Comparing methods with experiment: thermal expansion at 300 K

trigonal Te
- calculated, r2SCAN+rVV10: 20 10⁻⁶/K
- calculated, r2SCAN+rVV10, quasi-harmonic to first order: 19.8 10⁻⁶/K
- expt.: 17 10⁻⁶/K (273 to 373 K)

chalcopyrite ZnGeP2
- calculated, GGA-PBEsol: 5.316 10⁻⁶/K
- calculated, r²SCAN: 6.4 10⁻⁶/K
- calculated, PET-OMAD-S (machine-learned potential): 4.681 10⁻⁶/K
- expt.: 5 10⁻⁶/K (tetragonal, single crystal, along c)

zinc-blende GaAs (F-43m)
- calculated, r²SCAN: 6.4 10⁻⁶/K
- calculated, GGA-PBEsol: 6.126 10⁻⁶/K
- calculated, r2SCAN, quasi-harmonic to first order: 6.4 10⁻⁶/K
- expt.: 6.03 10⁻⁶/K (300 K)

half-Heusler TiNiSn
- calculated, PET-OMAD-S (machine-learned potential): 9.024 10⁻⁶/K
- calculated, GGA-PBEsol: 8.464 10⁻⁶/K
- expt.: 10.3 10⁻⁶/K (cubic half-Heusler, 295 K, temperature-dependent powder X-ray diffraction)